Computed values

graphite (C) (space group P6<sub>3</sub>/mmc, hexagonal), neutral vacancy (V<sub>C</sub>) (site 2 of 2), 36 atoms per supercell / HSE03 (remark: doubtful: the moment doesn't fit the electron count, so bands are partly filled on this k-mesh) / computed occupied-unoccupied gap 0.000 eV / net spin magnetisation per cell 1 Bohr magnetons / maximum spin magnetic moment on a single atom 0.113 Bohr magnetons
ordered AlAs<sub>0.5</sub>Sb<sub>0.5</sub> (space group R3m, rhombohedral) / PBE+D3 / computed E<sub>g</sub> (direct) 0.369 eV
BaSb2O6 (space group P-31m) / GGA-PBEsol / unit cell dimension a 5.340 angstrom / c-axis lattice parameter 5.790 angstrom [experimental value: a = 5.304, c = 5.76 Å (lower of two quoted experimental values)]
YSc<sub>2</sub>In<sub>2</sub>N<sub>5</sub> (space group Immm, orthorhombic), silicon atom occupying a nitrogen lattice site (Si<sub>N</sub>) (next to 2 In and 4 Sc), x_Si = 4% / GGA-PBE / unit cell dimension a 3.342 angstrom / lattice constant b 4.758 angstrom / c-axis lattice parameter 16.65 angstrom / average bond length at the dopant site (6 nearest neighbors) 2.568 angstrom / relative change in volume per atom 3.442 %
CsCl-type ScAg (110), 7.2 Å thin film / GGA-PBEsol / average nearest-neighbor distance 2.855 angstrom / slab thickness d between the centres of the outermost atoms 4.759 angstrom / smallest interatomic separation 2.791 angstrom
ZnSnAs<sub>2</sub> (space group P3m1, trigonal) / DFT-LDA (remark: doubtful) / elastic stiffness coefficient c<sub>44</sub> 20.88 GPa / VRH Poisson's ratio 0.310 / longitudinal sound velocity v<sub>l</sub> (polycrystalline) 4.171 km/s / transverse wave speed c<sub>T</sub> in a polycrystalline solid 2.189 km/s / θ<sub>D</sub> from the mean sound velocity 251.7 K [experimental value: ZnSnAs2 (I-42d): transverse speed of sound = 2.49 km/s, Debye temperature = 271 K (from data near 4 K, thermal conductivity)]
Ti3NbCo8 (space group P-4m2) / GGA-PBE / computed band-gap energy 0.00 eV
SnReS<sub>4</sub> (space group P-6m2, hexagonal), antimony atom occupying a sulfur lattice site (Sb<sub>S</sub>) (next to 3 Re), sublattice concentration 1/16 / DFT-LDA (remark: doubtful: it includes the strain energy of another functional's geometry) / ΔE<sub>sub</sub> 0.38 eV
YCo<sub>4</sub>Si (space group P-6m2, hexagonal), bismuth atom occupying a silicon lattice site (Bi<sub>Si</sub>), x_Bi = 25% / GGA-PBE / density of states within about 0.4 eV of the Fermi energy 1.190 states/eV per atom / near-E<sub>F</sub> spin polarization -55.49 % / net spin magnetisation per cell 16.26 Bohr magnetons / maximum spin magnetic moment on a single atom 1.512 Bohr magnetons
Li<sub>6</sub>ZnGa<sub>2</sub> (space group C2/m, monoclinic) / GGA-PBEsol / density of states within about 0.4 eV of the Fermi energy 0.368 states/eV per atom
NaLaZr<sub>2</sub>O<sub>6</sub> (space group Imm2, orthorhombic) / SevenNet-0 (machine-learned potential) / volume per atom 13.9 Å3/atom
hcp Tc (10-10) (space group P6<sub>3</sub>/mmc, hexagonal), 9.4 Å thin film / vdW-DF / density of states within about 0.2 eV of the Fermi energy 1.194 states/eV per atom